{"compound": "CaTiB4C4", "space_group": "P4/m", "system": "-1% biaxial strain in the (001) plane", "method": "PET-OMat-S (machine-learned potential)", "volume per atom [Å³/atom]": 9.2}
{"compound": "GeGa2Te4", "space_group": "I-4m2, No. 119", "method": "PBEsol", "volume per atom [Å³/atom]": 26.5}
{"compound": "Ga4PAs3", "space_group": "R3m", "method": "PET-OMat-S+D3(BJ) (machine-learned potential)", "volume per atom [Å³/atom]": 22.2}
{"compound": "w-boron nitride", "method": "MS2", "volume per atom [Å³/atom]": 5.8, "lab value": "BN (F-43m): volume = 5.91 Å³/atom (diffraction)"}
{"compound": "Ru-Ni compound Ru2Ni", "space_group": "Fm-3m, No. 225", "method": "MACE-MPA-0 (machine-learned potential)", "volume per atom [Å³/atom]": 14.8}
{"compound": "CuAu-ordered GaAlAs2", "space_group": "P-4m2, No. 115", "system": "biaxial ε∥ = +2%, (001) plane", "method": "GFN1-xTB (tight binding)", "volume per atom [Å³/atom]": 23.2}
{"compound": "Co3Fe", "space_group": "Pm-3m", "method": "revPBE", "volume per atom [Å³/atom]": 11.3}
{"compound": "zinc-blende ZnS", "space_group": "F-43m", "method": "r²SCAN+D3(BJ)", "volume per atom [Å³/atom]": 19.1, "lab value": "volume = 19.09 Å³/atom (diffraction)"}
{"compound": "Ge2Sc2Te5", "space_group": "P-3m1, No. 164", "system": "P-3m1 ordered phase, 14% dissimilar pairs", "method": "rev-vdW-DF2", "volume per atom [Å³/atom]": 28.6}
{"compound": "calcium tin sulfide (Ca3SnS)", "space_group": "Pm-3m, No. 221", "method": "AM05", "volume per atom [Å³/atom]": 28.9}
{"compound": "indium gallium aluminum nitride (InGa3Al2N6)", "space_group": "Cm, No. 8", "system": "uniaxial strain ∥ [010]: +1%", "method": "PBEsol", "volume per atom [Å³/atom]": 11.7}
{"compound": "erbium chromium silicide (ErCrSi3)", "space_group": "P63/mmc, No. 194", "method": "PBE", "volume per atom [Å³/atom]": 16.3}